compound & symmetry & case & method & computed direct gap E$_{g}$,dir [eV] & measured \\
\hline
beta-GaAlO$_{3}$ & - & -0.8% uniaxial strain along [100] & HSEsol & 5.418 & GaAlO3 (alloy, R-3c): band gap 6.45 eV (film, XPS energy-loss onset) \\
Pb2TiSnO6 & I4mm & +1.5% biaxial strain in the (001) plane & GGA-PBEsol & 2.082 & - \\
SnTeO5 & Pnma & - & HSE & 0.809 & - \\
Hg$_{4}$SnGeSe$_{8}$ & C2, #5 & +3.6% uniaxial strain along [010], other dimensions held & GGA-PBE & 0.347 & - \\
SnSi$_{3}$ (tin silicide) & P-4m2, #115 & - & PBE0@PBE & 1.574 & - \\
BaPbZr2O6 & Pmm2 & -3% biaxial strain in the (010) plane & GGA-PBE & 3.561 & - \\
In$_{4}$P$_{3}$As & R3m, #160 & +3.38% shear strain between [1-100] and [0001] & PBE+D3 & 0.385 & - \\
low-cristobalite gallium(III) phosphate & - & - & B3LYP & 6.751 & GaPO4 (P3121): band gap 7.1 eV \\
SnSi$_{3}$O$_{8}$ & P-4m2, #115 & at 6 GPa & optB88-vdW & 3.851 & - \\
GeSiO4 & P-421m & - & GW (G0W0@PBE) & 4.992 & - \\
tetragonal perovskite barium metatitanate & - & - & PBE+SOC & 2.075 & smallest direct gap 3.13 eV (tetragonal, single crystal, 298 K, from k^2 extrapolation, optical absorption edge) \\
thortveitite-type cadmium diarsenate & - & - & PBE0@PBE & 4.382 & - \\